{"compound": "MgCu2SiS4", "space_group": "Pmn21", "system": "Mo substituting for Si, 1 in 4", "method": "DD-r2SCANH", "calculated largest energy gap near the Fermi level [eV]": 2.213, "calculated HOMO-LUMO gap [eV]": 2.213, "total spin magnetic moment of the cell [μ_B]": 2, "maximum atom-resolved spin moment [μ_B]": 1.350, "expt.": "undoped MgCu2SiS4 (Pmn21): band gap 3.2 eV (powder, UV/Vis/NIR diffuse reflectance)"}
{"compound": "monoclinic YCuW₂O₈", "space_group": "P2/c", "system": "La replacing Y, 1 out of 4", "method": "HSE", "remark": "doubtful: the cell isn't fully relaxed", "calculated largest energy gap near the Fermi level [eV]": 2.435, "calculated HOMO-LUMO gap [eV]": 2.435}
{"compound": "orthorhombic Cs₂AuBi", "space_group": "Cmcm", "system": "P replacing Bi, 1 out of 8", "method": "B1WC", "calculated largest energy gap near the Fermi level [eV]": 1.616, "calculated HOMO-LUMO gap [eV]": 1.616}
{"compound": "tetragonal ordered MgSn₀.₅Si₀.₅P₂", "space_group": "I4̄", "method": "HISS", "calculated largest energy gap near the Fermi level [eV]": 2.584, "calculated HOMO-LUMO gap [eV]": 2.584}